Q: What does MS2 give for a neutral Si antisite on the Ni site in NiSi2 (#225) (24 atoms/cell)?
A: The density of states within about 0.4 eV of the Fermi level is 0.283 states/eV per atom.

Q: What does DFT-PBEsol give for a (001) film of TaC (about 9 Å thick, with Ti for the outermost Ta)?
A: The density of states within about 0.2 eV of the Fermi level is 0.268 states/eV per atom.

Q: What does DFT-PBEsol give for B2 CoAl?
A: The volume is 11.2 Å³ per atom.

Q: What does PET-OMat-S (machine-learned potential) give for Al2Cu (10-10) (#164) (t_film = 7.5 Å)?
A: The surface energy is 0.99 J/m².

Task: estimate the DFT-PBEsol result for C49 HfSi2 (001) (t_film = 7.3 Å).
Answer: mean distance to the nearest neighbour 2.514 Å, distance between the film's outermost nuclei 5.704 Å and shortest distance between two atoms 2.390 Å

Task: estimate the rev-vdW-DF2 result for a (100) film of GeTe (about 12 Å thick).
Answer: ionization potential 4.52 eV

Q: What does RPBE give for a thin film exposing the (10-10) face of Sr (~7 Å thick, outermost Sr replaced by Ca)?
A: The work function is 2.52 eV.

Q: What does r2SCAN+D3(BJ) give for the (11-20) surface of GaAlN2 (P3m1) (4.8 Å film) (remark: doubtful: it includes the strain energy of another functional's geometry)?
A: The surface energy is 2.52 J/m².

Task: estimate the PBE+D3 result for a neutral Sr-site vacancy in ordered Ba0.5Sr0.5AlAs (#6) (supercell size: 24 atoms, reference: pure elements) (remark: doubtful).
Answer: formation energy 2.74 eV

Q: What does SevenNet-0 (machine-learned potential) give for AgNiAl (110) (#107) (t_film = 8.5 Å)?
A: The surface energy is 1.29 J/m².

Q: What does DFT-PBEsol give for Ni2In3 (0001) (#164) (t_film = 10.5 Å)?
A: The work function is 4.17 eV.

Task: estimate the GLLB-SC result for ordered CdS0.2Se0.4Te0.4 (#8) (remark: doubtful).
Answer: hole mass (harmonic mean over directions) 0.226 m_e

Task: estimate the PW91 result for AgInTe2 (11-20) (#160) (t_film = 9.2 Å).
Answer: computed band gap 0.71 eV
When bulk AgInTe2 (I-42d) is measured, the band gap is 0.95 eV (photoconductivity).

Task: estimate the DFT (r2SCAN) result for Al2NP (#156).
Answer: lattice constant a 3.462 Å and lattice constant c 5.757 Å

Q: What does DFT (r2SCAN) give for In3AsSb2 (100) (#119) (t_film = 4.5 Å)?
A: The surface energy is 0.40 J/m².

Task: estimate the DFT-PBEsol result for HfVN2 (#187).
Answer: density of states within about 0.2 eV of the Fermi level 0.435 states/eV per atom and mean Fermi velocity 3.329 10⁵ m/s